Computed values

SevenNet-0 (machine-learned potential) gives cubic Li3BiO4 [I-43m] a cell volume per atom of 10.8 A^3/atom.
PBEsol predicts that MnFe5Co2 [Pmmm] has a calculated electronic band gap of 0.00 eV.
vdW-DF2 predicts that rhombohedral HfWTi3C5 [R3m] (pressurized to 4 GPa) has a density of electronic states g(E) within roughly 0.2 eV on either side of the Fermi level of 0.262 states/eV per atom.
HSE06+D3 predicts that orthorhombic C2H4S2 [Pna21] (+0.75% [010]/[100] shear strain) (remark: doubtful: the cell may not be fully relaxed) has a m_e* of 2.37 m_0.
r2SCAN gives cubic Cu4Al [P213] (+1% isotropic strain within the (001) plane) (remark: doubtful) a density of electronic states g(E) within roughly 0.4 eV on either side of the Fermi level of 0.286 states/eV per atom and an E(ε) − E(0) of 1.229 meV per atom.
r2SCAN gives Mg2RhAl3 [R-3m] an E_f of -0.46 eV per atom.
r2SCAN gives orthorhombic In2B3As3Sb2 [Imm2] a cell volume per atom of 20.9 A^3/atom.
r2SCAN predicts that cubic Fe3As [Pm-3m] has a lattice parameter a of 3.706 Å, a mass per unit volume of 7.907 g/cm3, an average nearest-neighbor distance of 2.621 Å and a shortest Fe nearest-neighbor distance of 2.621 Å.
MACE-MPA-0 (machine-learned potential) gives tetragonal Rh5Co [P4/mmm] (-2% [001] uniaxial strain) an E(ε) − E(0) of 4.467 meV per atom and a uniaxial normal stress (compression negative) of -5.138 GPa.
PET-OMat-S (machine-learned potential) predicts that hexagonal SrLa2Ag3Au3 [P-62m] (remark: without LO-TO splitting) has a top zone-centre optical mode of 153 cm-1.
PBEsol predicts that tetragonal PdCuAu6 [I4/mmm] has a cell volume per atom of 16.0 A^3/atom.
HSE06 gives tetragonal NaCd2GaO4 [I-42m] a calculated lowest direct band-gap energy E_dir of 2.485 eV and a directionally averaged hole effective mass (harmonic mean) of 0.872 m_0.
PBEsol+D3 predicts that orthorhombic PF3 (phosphorus trifluoride) [Ama2] (remark: doubtful) has a directionally averaged hole effective mass (harmonic mean) of 6.567 m_0.
r2SCAN+D3(BJ) predicts that monoclinic C10H10F6ClN2P [C2/m] has an E_f of -0.72 eV per atom.
LDA gives cubic CsNa2P [Fm-3m] a bulk modulus B of 26 GPa.
PBEsol predicts that BaCo2As2 [I4/mmm] has a density of electronic states g(E) within roughly 0.2 eV on either side of the Fermi level of 0.976 states/eV per atom.
BEEF-vdW gives trigonal WMo2TiSe8 [P3m1] (ε = +3.6% along [11-20], all other strain components zero) a calculated electronic band gap of 0.00 eV.
PBEsol gives tetragonal MnPd [P4/mmm] (+2% isotropic strain within the (001) plane) (remark: not the ground state; doubtful) an E(ε) − E(0) of 1.680 meV per atom and an average in-plane stress (tensile positive) of 0.167 GPa.
HSE06 predicts that cubic Ca2Ta2O7 (calcium pyrotantalate) [Fd-3m] (+1.6% [111] uniaxial strain) has a m_e* of 0.70 m_0.
r2SCAN predicts that hexagonal ScAuAl [P-62c] (+1.6% isotropic strain within the (10-10) plane) (remark: doubtful: the k-mesh, or the interpolation on it, may be too coarse) has an E(ε) − E(0) of 5.354 meV per atom.
PET-OMat-S (machine-learned potential) gives tetragonal La2Ru3CoAl4 [P-4m2] a lowest ω_opt(Γ) (< 0 if imaginary) of 65.10 cm-1.
In the lab, MgVO3 (Cmmm) shows a volume of 13.88 Å³/atom (diffraction). HSE06 gives orthorhombic MgVO3 [Cmcm] a cell volume per atom of 13.8 A^3/atom.
TM gives monoclinic Sc6Si2BC [C2/m] (remark: doubtful: it includes the strain energy of another functional's geometry) an E_f of -0.56 eV per atom.
MS2 gives cubic LaN (lanthanum nitride) [Fm-3m] (in the ThN lattice) a density of electronic states g(E) within roughly 0.2 eV on either side of the Fermi level of 0.177 states/eV per atom and an average electron speed at the Fermi level of 3.826 10⁵ m/s.